{"compound": "Hf2Te", "space_group": "C2/m", "system": "(100) surface, 7.5 Å film", "method": "r2SCAN", "average nearest-neighbour interatomic distance [Å]": 2.921, "film thickness t from the outermost nuclear positions [Å]": 5.156, "smallest interatomic separation [Å]": 2.883}
{"compound": "V2RhGa(100) slab", "space_group": "I4/mmm", "system": "10.3 Å thick layer", "method": "HSE06", "work function φ [eV]": 4.55}
{"compound": "RbCaCO3F", "space_group": "P-6m2", "method": "SevenNet-0 (machine-learned potential)", "polycrystalline shear modulus in the Voigt-Reuss-Hill approximation [GPa]": 22.95, "aggregate Young's modulus Y (VRH) [GPa]": 59.45, "elastic stiffness c11 [GPa]": 79.21, "elastic stiffness c12 [GPa]": 30.97, "elastic stiffness c13 [GPa]": 30.96, "elastic stiffness c33 [GPa]": 92.57}
{"compound": "CuTa2O6(100) slab", "space_group": "P-1", "system": "10.9 Å thick layer", "method": "r2SCAN", "remark": "not the ground state", "largest single-site spin moment (m_max) [Bohr magnetons]": 0.700}
{"compound": "CsKPdH2(110) slab", "space_group": "I4mm", "system": "9.0 Å thick layer", "method": "r2SCAN", "calculated smallest direct gap [eV]": 1.725}
{"compound": "InGa3Sb2Bi2", "space_group": "C2", "method": "PBEsol", "mean atomic volume [Å3/atom]": 31.4}
{"compound": "CuSnO3", "space_group": "Pmma", "method": "TM", "average DOS within approximately ±0.4 eV of the Fermi level [states/eV per atom]": 0.332, "spin polarization near the Fermi level [%]": -84.23, "largest single-site spin moment (m_max) [Bohr magnetons]": 0.632}
{"compound": "MgZn7S5Se3", "space_group": "Cm", "system": "Br substituting for S (site 3 of 5), 1 in 10", "method": "MACE-MPA-0 (machine-learned potential)", "ΔE_sub [eV]": 0.33}
{"compound": "La3Pd2NiSn3", "space_group": "P-62m", "method": "SevenNet-0 (machine-learned potential)", "polycrystalline shear modulus in the Voigt-Reuss-Hill approximation [GPa]": 16.15, "aggregate Young's modulus Y (VRH) [GPa]": 45.51, "elastic stiffness c11 [GPa]": 109.8, "elastic stiffness c12 [GPa]": 72.72, "elastic stiffness c13 [GPa]": 75.06, "elastic stiffness c33 [GPa]": 92.44}
{"compound": "BaSrMnO4", "space_group": "I4mm", "system": "Pb substituting for Sr, 1 in 4", "method": "PBEsol", "ΔE_sub [eV]": 4.00}
{"compound": "Pd2CuIn(100) slab", "space_group": "I4/mmm", "system": "4.1 Å thick layer", "method": "PBEsol", "calculated E_gap [eV]": 0.00}
{"compound": "Sr2LaMn2O7", "space_group": "I4mm", "method": "PBEsol", "average DOS within approximately ±0.4 eV of the Fermi level [states/eV per atom]": 0.144, "spin polarization near the Fermi level [%]": 34.29, "largest single-site spin moment (m_max) [Bohr magnetons]": 2.917, "experiment": "Sr2LaMn2O7 (bilayer Ruddlesden-Popper, tetragonal, type-A AFM, I4/mmm): ordered moment = 2.63 μB (for Mn, 20 K, single crystal neutron diffraction)"}